OsBa2H6 (Fm-3m, no. 225)
functional: DFT (LDA)
atomic volume: 13.6 A^3/atom

Ba2PCl (R-3m, no. 166)
functional: PET-OMat-S (machine-learned potential)
atomic volume: 36.4 A^3/atom
experiment: volume = 35.15 Å³/atom (diffraction)

ZnCdTl2F6 (P4/mmm, no. 123)
functional: DFT (LDA)
atomic volume: 14.6 A^3/atom

Zr2Hf4Mg3 (P-1, no. 2), P = 4 GPa
functional: rev-vdW-DF2
atomic volume: 21.8 A^3/atom

cesium cyanide (Pmmn, no. 59)
functional: DFT-PBEsol
atomic volume: 30.2 A^3/atom

OsSrCs2O6 (Fm-3m, no. 225)
functional: DFT (r2SCAN)
atomic volume: 16.9 A^3/atom

SrMg2H6 (P-31m), -0.75% biaxial strain in the (11-20) plane
functional: optPBE-vdW
atomic volume: 13.0 A^3/atom

Mo4C3 (Cmmm, no. 65)
functional: SCAN+rVV10
atomic volume: 11.1 A^3/atom